With HSE06+D3(BJ), we obtain for joséite-B (Bi4Te2S) a volume of 30 Å³/atom.
With mBEEF, we obtain for Mo2Pt2S5Te3 (space group P3m1) a density of states within about 0.4 eV of the Fermi level of 0.424 states/eV per atom.
Calculations on BaLa2Pt (space group R-3m) with PET-OMat-S (machine-learned potential) yield a volume of 42 Å³/atom.
Calculations on ZnMn2TiO6 (space group R3) ((0001) in-plane biaxial strain of +1.5%, no out-of-plane cell relaxation) with rMS-RPBEl yield a calculated band gap of 1.4 eV.
Calculations on Mg2STe (space group P1) with HSE06 hybrid DFT yield a calculated band gap of 2.7 eV.
With SevenNet-0 (machine-learned potential), we obtain for Ti2NiSi2 (space group P4/mbm) a shear modulus (Hill average) of 71.80 GPa, a Young's modulus (Hill average) of 190.4 GPa, an elastic constant C11 of 269.9 GPa, an elastic constant C12 of 146.9 GPa, an elastic constant C13 of 143.5 GPa and an elastic constant C33 of 240.1 GPa.
Calculations on Nb2SiC (space group P63/mmc) with OFR2 yield a volume of 14 Å³/atom.
Calculations on Ta3B4 (space group Immm) (applied [100]–[001] shear of +4.5%) with optB88-vdW yield a density of states within about 0.2 eV of the Fermi level of 0.259 states/eV per atom.
Calculations on C2H6N10O2 (space group P-1) (under biaxial strain of -1% in the (001) plane) with rVV10 (remark: doubtful) yield a mean electron effective mass of 4.08 m_e.
With r2SCAN+D3(BJ), we obtain for C6H8O5 (space group P2/c) (at 2 GPa) a calculated band gap of 2.8 eV.
In experiments on unstrained Li3VO4 (Pmn21), the optical gap is 3.87 eV (single crystal, UV-visible transmission edge). Calculations on Li3VO4 (space group C2/m) (on the lattice of Li3NbO4) with DD-RSH-CAM yield a calculated band gap of 3.4 eV.
With vdW-DF-cx, we obtain for Ba2TcSe4 (space group I4/mmm) (under biaxial strain of +2.4% in the (100) plane) a density of states within about 0.2 eV of the Fermi level of 0.617 states/eV per atom.
Calculations on Sn3Se4Te2 (space group P3m1) with rev-vdW-DF2 yield a density of states within about 0.2 eV of the Fermi level of 0.473 states/eV per atom.
With DD-RSH-CAM, we obtain for Cs3RhH6 (space group Fm-3m) a calculated smallest direct gap of 5.723 eV.
With r2SCAN meta-GGA, we obtain for HfZr2VN4 (space group Cm) a net magnetic moment of 0.0 μB/atom.
With r2SCAN meta-GGA, we obtain for Cu3NbSe4 (space group I-42m) (remark: doubtful) a mean electron effective mass of 0.45 m_e.
Calculations on CSe2 (space group P42/mnm) with HSE06+D3 (remark: doubtful: it relaxed to a cell whose proportions differ from the given one's by over 8%) yield a calculated band gap of 3.3 eV.
Calculations on Cs4RuO4 (space group C2/m) with r2SCAN meta-GGA yield a calculated band gap of 0.6 eV.
Calculations on W5V2 (space group I4/mmm) (same cell size and shape as Nb5V2) with optB88-vdW yield a calculated band gap of 0.0 eV.
With DFT (PBEsol), we obtain for Fe7Sn (space group I4/mmm) (-2% [001] uniaxial strain) an energy relative to the unstrained cell of 1.688 meV/atom and a uniaxial stress, positive in tension of -1.751 GPa.
In the lab, unstrained ZnGeAs2 (chalcopyrite, I-42d) shows a band gap of 1.15 eV (300 K). With r2SCAN meta-GGA, we obtain for chalcopyrite ZnGeAs2 (space group I-42d) (+2.4% uniaxial strain along [100], other dimensions held) a calculated band gap of 0.4 eV.
Calculations on K2Sc2As2O (space group I4/mmm) with SCAN+rVV10 (remark: doubtful: the gap is so narrow that the bands may be crossed or inverted) yield a calculated smallest direct gap of 0.234 eV.
With r2SCAN meta-GGA, we obtain for V2PdCu (space group P4/mmm) (applied [001]–[110] shear of +3%) a mean distance to the nearest neighbour of 2.568 Å, a shortest distance from V to its first shell of neighbours of 2.568 Å and a longest distance from V to its first shell of neighbours of 2.719 Å.
Calculations on GaInAl2N4 (space group C2/m) (same cell size and shape as ScInAl2N4) with DD-r2SCANH yield a calculated smallest direct gap of 3.354 eV.
With DFT (PBEsol), we obtain for Pd3Co2In2 (space group C2/m) a net magnetic moment of 0.4 μB/atom.
When C10H12O8 (P-1) at ambient pressure is measured, the volume is 9.75 Å³/atom (110 K, diffraction). With HSE06+D3, we obtain for C10H12O8 (space group P-1) (external pressure of 1 GPa) a volume of 9 Å³/atom.
With DFT (PBEsol), we obtain for Ni2CuSn (space group Amm2) a reflectance at 589 nm of 52.55 %, a refractive index at 589 nm of 2.278, an extinction coefficient at 589 nm of 2.908, a refractive index at 193 nm of 1.597 and an extinction coefficient at 193 nm of 2.150.
Calculations on RhCu6Pt (space group P-6m2) with r2SCAN meta-GGA yield a volume of 12 Å³/atom.
With DFT (PBEsol), we obtain for Ag4SnBi (space group F-43m) (remark: without LO-TO splitting) a highest zone-center phonon frequency of 223 cm-1.
Calculations on GeSc2Te4 (space group R-3m) with r2SCAN meta-GGA (remark: doubtful: it includes the strain energy of another functional's geometry) yield an energy relative to the R3m structure of 624.2 meV/atom.
With DFT (PBEsol), we obtain for Sc5Ag4Zn (space group P4/mmm) (-1.5% [110] uniaxial strain) (remark: doubtful) an energy relative to the unstrained cell of 1.199 meV/atom.
With r2SCAN meta-GGA, we obtain for AlMoN2 (space group P-3m1) a volume of 9 Å³/atom.